First-principles data

Ni₃Ga₇ (space group #229) by r2SCAN+rVV10 -> density 7.62 g/cm³, cohesive energy 3.91 eV/atom, states at Fermi level 0.21 per eV per atom
Mg₂HfNb₆O₁₁ (space group #164), (101̄0) face by r2SCAN -> surface energy 1.73 J/m²
HfNF (space group #70), (011) face, another cut by r2SCAN (remark: may be polar) -> surface energy 1.29 J/m²
RbYCu2Sb2 (space group P-3m1) by r2SCAN -> volume 26.7 Å³ per atom
TaO(PO₄) (space group #85) by r2SCAN -> volume 11.8 Å³ per atom [measured: TaO(PO4) (P21/c): volume = 14.08 Å³/atom (diffraction)]
Si(SO₄)₂ (space group #167) by r2SCAN+D4 -> density 2.95 g/cm³, energy above competing phases -34 meV/atom
Cs3Mg(PH2)2(PO4) (space group P-1) by an optimally tuned hybrid (PBE-based, with a spin-orbit correction) -> calculated excess of the least direct gap over the band gap, by the optimally tuned hybrid 0.00 eV
Sr₂InN (space group #63) by r2SCAN -> net magnetic moment 0.00 μB per atom
tetragonal Mo₅Si₃ (space group #140), (101) face by PBE -> work function 4.42 eV
UV₂O₈ (space group #12) by r2SCAN+rVV10 -> density 6.00 g/cm³, energy above competing phases 53 meV/atom, cohesive energy 6.24 eV/atom [measured: UV2O8 (orthorhombic, Pnma): density = 4.43 g/cm³ (experimental density)]
Pd₆As₂Te (space group #189) by PBEsol -> net magnetic moment 0.00 μB per atom
BaW₂P₂ (space group #139), (001) face by PBE -> surface energy 0.57 J/m²
Li₂PbCl₆ (space group #5) by r2SCAN+rVV10 -> net magnetic moment 0.00 μB per atom
⅔ CF3 + ⅓ As on Ge(111) by PBEsol (remark: counted from the hydrogen-terminated face) -> added surface stress 0.392 N/m
HgWO₄ (space group #15) by r2SCAN -> formation energy -1.71 eV per atom [measured: formation enthalpy = -937 kJ/mol (298 K)]
Na2BaAgH5 (space group I4/mcm) by r2SCAN -> net magnetic moment 0.00 μB per atom